{"formula": "SnGe9", "sg": "R3m", "case": "neutral Sn-on-Ge antisite (site 3 of 9), 30-site supercell, μ_Sn at the Sn-rich limit", "xc": "SevenNet-0 (machine-learned potential)", "defect formation energy [eV]": 0.2}
{"formula": "zinc-blende cadmium telluride(110) surface", "sg": "F-43m", "case": "film 11.5 angstroms in thickness", "xc": "PBE0@PBE", "electron affinity [eV]": 3.3, "experimental value": "CdTe (zinc blende, F-43m): electron affinity = 4.3 eV"}
{"formula": "TiGe2O6(001) surface", "sg": "C2", "case": "film 11.7 angstroms in thickness", "xc": "MACE-MPA-0+D3(BJ) (machine-learned potential)", "surface energy γ [J m-2]": 0.7}
{"formula": "Mg4TeSe3", "sg": "P-43m", "case": "Bi-for-Se substitution, substitution level 1/12", "xc": "SCAN", "total spin moment per cell [μB]": 1, "largest local spin magnetic moment μ_spin [μB]": 0.287}
{"formula": "Co2NiSi6(100) surface", "sg": "I4/mmm", "case": "film 3.8 angstroms in thickness", "xc": "DFT (PBEsol)", "surface energy γ [J m-2]": 1.8}
{"formula": "YPdAl", "sg": "P31m", "case": "Co-for-Pd substitution (9-fold site), substitution level 1/9", "xc": "PET-OMat-S (machine-learned potential)", "energy of substitution [eV]": 1.4}
{"formula": "SnSi2Ge3", "sg": "P3m1", "case": "Bi-for-Sn substitution, substitution level 1/4", "xc": "DFT (PBE)", "cell length a [Å]": 4.114, "lattice parameter c [Å]": 10.17, "mean distance between the dopant and its 4 nearest neighbours [Å]": 2.743, "change in cell volume per atom [%]": 1.579}
{"formula": "Pb4SSe2Te", "case": "freestanding sheet", "xc": "DFT (PBE)", "enthalpy of formation [eV/atom]": -0.4}
{"formula": "WMoTe4", "sg": "Pmma", "xc": "HSE06@PBE", "calculated lowest direct bandgap [eV]": 1.284}
{"formula": "SrCdSi3(100) surface", "sg": "I4mm", "case": "film 4.6 angstroms in thickness", "xc": "DFT (PBE)", "calculated band gap [eV]": 0.0}
{"formula": "YSc2AlN4", "sg": "P2/m", "case": "neutral vacancy on the Sc sublattice (site 2 of 2), cell size N_atoms = 32", "xc": "DFT (PBEsol)", "remark": "doubtful: the moment doesn't fit the electron count, so bands are partly filled on this k-mesh", "calculated maximum gap around the Fermi energy [eV]": 0.389, "calculated electronic gap between occupied and empty levels [eV]": 0.000}
{"formula": "ferroelectric lithium tantalate(11-20) surface", "sg": "R3c", "case": "film 7.7 angstroms in thickness", "xc": "PET-OMAD-S (machine-learned potential)", "surface energy γ [J m-2]": 1.5}
{"formula": "YN (yttrium mononitride)", "case": "(001)-oriented film, film thickness ~7 Å", "xc": "r2SCAN meta-GGA", "electron affinity [eV]": 2.6}
{"formula": "CoNiIn2(110) surface", "sg": "P4/mmm", "case": "film 8.6 angstroms in thickness", "xc": "DFT-LDA", "magnetic moment [μ_B/atom]": 0.1}
{"formula": "GaAl5As6", "sg": "Pm", "xc": "DFT (PBEsol)", "atomic volume [Å^3/atom]": 23}
{"formula": "PbSb2Te4", "sg": "R-3m", "case": "freestanding sheet, 1 monolayer", "xc": "r²SCAN+rVV10", "valence band maximum below the vacuum level [eV]": 5.3}
{"formula": "cubic Laves phase CaNi2", "case": "neutral Ca-on-Ni antisite, cell size N_atoms = 24", "xc": "DFT (PBEsol)", "density of states N(E) averaged over approximately E_F ± 0.4 eV [states/eV per atom]": 0.708}
{"formula": "MgHgSeTe(11-20) surface", "sg": "R3m", "case": "film 8.9 angstroms in thickness", "xc": "DFT (PBEsol)", "average nearest-neighbor distance [Å]": 2.642, "separation of the film's two opposite outermost atomic planes [Å]": 7.704, "minimum interatomic distance [Å]": 2.532}
{"formula": "TiSi2 (titanium disilicide)", "sg": "P21/m", "xc": "AM05", "density of states N(E) averaged over approximately E_F ± 0.4 eV [states/eV per atom]": 0.278}
{"formula": "Ti2CN", "sg": "R-3m", "case": "neutral vacancy on the Ti sublattice, 28-site supercell, all Δμ = 0 relative to the elemental phases", "xc": "DFT-LDA", "remark": "doubtful: it includes the strain energy of another functional's geometry", "defect formation energy [eV]": 6.6}
{"formula": "Ga2AlAs2Sb", "sg": "Cm", "xc": "DFT (PBE)", "cell length a [Å]": 13.83, "unit-cell parameter b [Å]": 4.176, "lattice parameter c [Å]": 5.893}
{"formula": "TaSi2", "case": "(001) film, about 8 Å thick, with Ge for the outermost Si", "xc": "DFT (PBEsol)", "average nearest-neighbor distance [Å]": 2.654, "geometric thickness (center to center of the outermost atoms) [Å]": 6.669, "first-neighbor distance from a substitutional site to the film's host atoms [Å]": 2.656}
{"formula": "cubic zinc telluride(110) surface", "case": "film 17.2 angstroms in thickness", "xc": "DFT (PBEsol)", "valence band maximum below the vacuum level [eV]": 5.1, "experimental value": "ionisation energy = 5.76 eV ((110) face)"}
{"formula": "PdNiAg2(110) surface", "sg": "Pmmm", "case": "film 6.9 angstroms in thickness", "xc": "EAM (force field)", "surface energy γ [J m-2]": 1.2}
{"formula": "HgMg3S2Te2(11-20) surface", "sg": "P3m1", "case": "film 6.5 angstroms in thickness", "xc": "DFT (PBEsol)", "surface energy γ [J m-2]": 0.3}
{"formula": "Cs2PdBr4 (cesium tetrabromopalladate(II))", "sg": "P4/mmm", "xc": "HSE06@PBE", "remark": "doubtful", "calculated maximum gap around the Fermi energy [eV]": 2.876}
{"formula": "β-tungsten diphosphide(010) surface", "case": "film 5.6 angstroms in thickness", "xc": "DFT (PBEsol)", "average nearest-neighbor distance [Å]": 2.299, "separation of the film's two opposite outermost atomic planes [Å]": 4.581, "minimum interatomic distance [Å]": 2.219}
{"formula": "MoAg(010) surface", "sg": "P21/m", "case": "film 8.2 angstroms in thickness", "xc": "DFT (PBE)", "work function Φ [eV]": 4.5}
{"formula": "Sr2ZrTiO6", "sg": "I4/m", "xc": "PET-OMat-S (machine-learned potential)", "remark": "doubtful: the cell and its end members may not have kept one structure", "mixing energy relative to SrTiO3 and SrZrO3 in the I4/mcm structure [meV/atom]": 7.553}
{"formula": "rhombohedral aluminium carbide", "case": "neutral vacancy on the C sublattice (6-fold site), cell size N_atoms = 49", "xc": "optB88-vdW", "largest local spin magnetic moment μ_spin [μB]": 0.046}
{"formula": "KF (potassium fluoride)", "sg": "Fm-3m", "xc": "DFT (PBEsol)", "calculated band gap [eV]": 6.2, "experimental value": "band gap = 10.8 eV"}
{"formula": "monoclinic zirconium dioxide(001) surface", "sg": "P21/c", "case": "film 5.2 angstroms in thickness", "xc": "DFT (PBE)", "valence band maximum below the vacuum level [eV]": 7.1}